Al$_{2}$YN$_{3}$ (Cmc2$_{1}$, No. 36) by r2SCAN meta-GGA -> elastic shear modulus 82 GPa, Young modulus 214 GPa
HgAg$_{4}$Ge$_{2}$S$_{7}$ (Cc, No. 9) by r2SCAN meta-GGA -> average volume per atom 22.7 Å3/atom [lab value: volume 22.32 Å³/atom (diffraction)]
Zn$_{11}$Rh$_{18}$B$_{8}$ (P4/mbm, No. 127) by r2SCAN meta-GGA -> adsorption energy E$_{ads}$ of H at the r2SCAN level -0.55 eV
WHg$_{12}$Mg$_{3}$S$_{16}$ (I$\bar{4}$3m, No. 217) by HSE06 hybrid DFT -> calculated E$_{g}$ 0.00 eV
SnCa$_{2}$O$_{4}$ (Pbam, No. 55) by a learned potential, on slabs that it relaxed and DFT didn't -> mean surface energy γ of the equilibrium morphology (slabs relaxed by ML force field, not by DFT) 1.28 J m-2, percentage area of the dominant form in the equilibrium habit, from slabs optimised with a machine-learned interatomic potential and not DFT 39 %, flatness of the Wulff construction from slabs optimized with a machine-learned interatomic potential and not with DFT 1.054, Wulff shape elongation (MLIP-relaxed slabs, no DFT relaxation) 1.45, Wulff shape sphericity (MLIP-relaxed slabs, no DFT relaxation) 0.90
Sb$_{2}$TeI (R$\bar{3}$m, No. 166) by r2SCAN+rVV10 -> density ρ 5.88 g/cc, energy relative to competing phases 17 meV/atom, cohesive energy per atom 2.57 eV/atom, N(E$_{F}$) 0.01 per eV per atom
ordered In$_{1.75}$Ga$_{0.25}$O$_{3}$ (21$\bar{1}$) surface (C2/c, No. 15) by r2SCAN meta-GGA -> surface energy γ 0.97 J m-2
BiNaS$_{2}$ (R$\bar{3}$m, No. 166), neutral S vacancy (V$_{\mathrm{S}}$), S-rich limit by r2SCAN+rVV10 -> formation enthalpy 2.37 eV
Al$_{5}$CuTe$_{8}$ (P$\bar{4}$2m, No. 111) by HSE06+D3 -> average volume per atom 28.6 Å3/atom
SnCd$_{7}$Mg$_{16}$Te$_{8}$Se$_{16}$ (Pm, No. 6) by r2SCAN, harmonic -> lowest Γ-point optical phonon frequency (r2SCAN, negative if imaginary) 32 cm-1, max. phonon frequency at q = 0 (r2SCAN, without NAC) 312 cm-1, min. cell-doubling phonon freq. (r2SCAN, imaginary as negative) 21 cm-1, largest-magnitude imaginary frequency in the r2SCAN phonon spectrum (shown as negative, 0 if none) 0 cm-1, highest frequency in the r²SCAN phonon dispersion 317 cm-1, avg. phonon freq. (DFT, r2SCAN) 156 cm-1
c-Si, substitutional Ga atom (Ga$_{\mathrm{Si}}$) by the study of a defect (r2SCAN, against HSE06's band edges) -> energy of formation of the defect with the Fermi energy at the gap centre, in the growth limit that favours it 0.57 eV
HgAg$_{2}$SiTe$_{4}$ (I$\bar{4}$2m, No. 121), Cl in an interstitial position (Cl$_{\mathrm{i}}$) by a hydrogen-like model (on r2SCAN's band mass) (remark: a hydrogen-like estimate) -> donor ionisation energy (E$_{C}$ − E$_{D}$) 0.00 eV, depth of the defect's deepest level from the nearer band edge 0.00 eV